Calculations on Mo₂NbPtSe₈ [P2/m, no. 10] (2 GPa) with r²SCAN+rVV10 yield a lattice constant a of 6.128 Å, a lattice constant b of 3.461 Å, a lattice constant c of 11.70 Å, a density of 7.437 g/cm³, a mean distance to the nearest neighbour of 2.540 Å and a mean distance from the Nb site to its 6 nearest neighbours of 2.596 Å.
With MACE-MPA-0 (machine-learned potential), we obtain for Au7Ag2In2 [C2/m] (+0.5% uniaxial strain along [001]) an energy relative to the unstrained cell of 0.069 meV/atom and a uniaxial stress, positive in tension of 0.223 GPa.
With LDA, we obtain for AlCoSe₃ [Cmc2₁, no. 36] a calculated band gap of 0.00 eV.
Calculations on CaO₆PbSn₂ [Pmm2, no. 25] with r2SCAN (remark: doubtful) yield a hole mass (harmonic mean over directions) of 1.927 m_e.
With r2SCAN, we obtain for a nanosheet of ClCrO (-1% in-plane uniaxial strain perpendicular to the shortest lattice vector) a net moment of 1.00 μB/atom.
Calculations on AlCoNbNi [F4̄3m, no. 216] with PBEsol yield a lowest optical phonon at the zone centre (negative if imaginary) of 107.3 cm⁻¹.
With BEEF-vdW, we obtain for Pb₂S₅Sn₂Zn [R3m, no. 160] (remark: doubtful: it includes the strain energy of another functional's geometry) an energy of formation of -0.49 eV/atom.
With r2SCAN, we obtain for Au8Ge [I4/mmm] (remark: doubtful) a density of states within about 0.2 eV of the Fermi level of 0.292 states/eV per atom.
Calculations on Bi₂Cu₃K₂Rb [R3̄m, no. 166] with LDA (remark: doubtful: it includes the strain energy of another functional's geometry) yield an energy of formation of -0.07 eV/atom.
Calculations on Mg3Y3RhAgCu [P-6] with PET-MAD-S 1.6 (machine-learned potential) yield a volume of 22.1 Å³/atom.
Calculations on CCaN₂ [P6₃/mmc, no. 194] with r2SCAN yield a volume of 14.6 Å³/atom. In experiments on CCaN2 (R-3m), the volume is 14.54 Å³/atom (diffraction).
With r²SCAN-L, we obtain for K₄NbO₁₂Ta₃ [Im3̄m, no. 229] (-1% biaxial strain parallel to (111)) an energy relative to the unstrained cell of 3.244 meV/atom and a mean in-plane stress, positive in tension of -3.705 GPa.